Calculated properties

CaGeP (P4/nmm) / DFT-r2SCAN / magnetic moment: 0.00 μB per atom
YFeSc2O6 (P63/mmc) / r2SCAN+U / formation energy: -3.10 eV per atom
HfV2Co (No. 166) / DFT-r2SCAN (remark: the magnetic order is undecided) / magnetic moment: 0.16 μB per atom
BeBH4 (No. 12) / DFT-r2SCAN (remark: the crystal is unstable) / energy to give off H2: -0.63 eV per molecule
LaMg2GaO5 (No. 2) / DFT-r2SCAN / formation energy: -2.88 eV per atom
Cr2Si5O12 (No. 1) / r2SCAN+U / largest atomic moment: 2.92 μB / magnetisation: 0.00 T / lead of parallel spins over the best other order: -244.1 meV per magnetic atom
Ga6Se (No. 2) / DFT-r2SCAN / volume: 21.8 Å³ per atom
ThFeC2 (No. 9) / DFT-r2SCAN / volume: 13.3 Å³ per atom
Mn2Ge (No. 194) / DFT-r2SCAN / bulk modulus: 87 GPa
CaZnUO5 (Pm) / DFT-r2SCAN / formation energy: -2.96 eV per atom
InGaS (P4/nmm) / r2SCAN+rVV10 / density: 5.54 g/cm³ / energy above competing phases: 178 meV/atom / cohesive energy: 3.26 eV/atom / states at Fermi level: 0.13 per eV per atom
Ba3GaTiN4 (No. 15) / PET-MAD, harmonic, on a structure that the potential relaxed and DFT didn't / lowest optical phonon at Γ (negative if imaginary) by a learned potential: 36 cm⁻¹ / highest phonon at Γ without the LO shift by a learned potential: 778 cm⁻¹ / lowest phonon among the waves that double the cell (negative if imaginary) by a learned potential: 19 cm⁻¹ / most imaginary phonon (negative, or 0 if there is none) by a learned potential: 0 cm⁻¹ / top of the phonon spectrum by a learned potential: 802 cm⁻¹ / mean phonon frequency by a learned potential: 268 cm⁻¹
In3SbS4 (No. 62) / r2SCAN+rVV10 / volume: 24.5 Å³ per atom
VMnCoGa (No. 216) / DFT-r2SCAN / magnetic moment: 0.00 μB per atom; vs experiment: VMnCoGa (alloy, Fm-3m): saturation moment per atom 0.0925 μB (5 K, magnetization)
TiBi2 (I4/mcm) / r2SCAN+rVV10 / volume: 24.0 Å³ per atom
Ge2S3F2 (No. 3) / r2SCAN+rVV10 / formation energy: -1.16 eV per atom
AlSn3Sb3 (No. 62) / r2SCAN+rVV10 / formation energy: 0.08 eV per atom
CuGa2RhS5 (No. 160) / r2SCAN+rVV10 / volume: 18.5 Å³ per atom
V7Tc7Ni3Al4B14 (1 1 5) (No. 38), spin-restricted / DFT-r2SCAN / surface energy: 2.46 J/m²
Ni4Pd3Cu (P4/mmm), u: 3.0, double counting: fixed, bands: pbesol, kelvin: 600 / PBEsol+DMFT at 600 K with U = 3 eV and a fixed double counting, paramagnetic / paramagnet's gap by DMFT: 0.0 eV / mass enhancement by DMFT: 1.34 / electronic heat capacity coefficient γ by DMFT, per formula unit: 69.0 mJ/(mol K²) / paramagnet's largest lasting local moment along one axis by DMFT: 0.36 μB / largest instantaneous local moment along one axis by DMFT: 1.09 μB
HgZn2In4Se9 (P1) / r2SCAN+rVV10 / shear modulus: 19 GPa / Young's modulus: 48 GPa
SrCa4Si2 (P21/m) / DFT-r2SCAN / formation energy: -0.44 eV per atom
Sr2Co2O5 (Pnma) / r2SCAN+U / shear modulus: 54 GPa / Young's modulus: 141 GPa
Mn2HfV2O6 (No. 62) / r2SCAN+U / largest atomic moment: 4.16 μB / magnetisation: 0.00 T / lead of parallel spins over the best other order: -203 meV per magnetic atom